GdCo2Si2 (I4/mmm): theory against experiment

Lattice constant c. Calculations give 9.74 Å with PBEsol and 9.809 Å with PBE. In the lab it is 9.803 Å (tetragonal ThCr2Si2 type, powder X-ray diffraction).

Lattice constant a. Calculations give 3.839 Å with PBEsol and 3.895 Å with PBE. Experiment gives 3.911 Å (tetragonal ThCr2Si2 type, powder X-ray diffraction).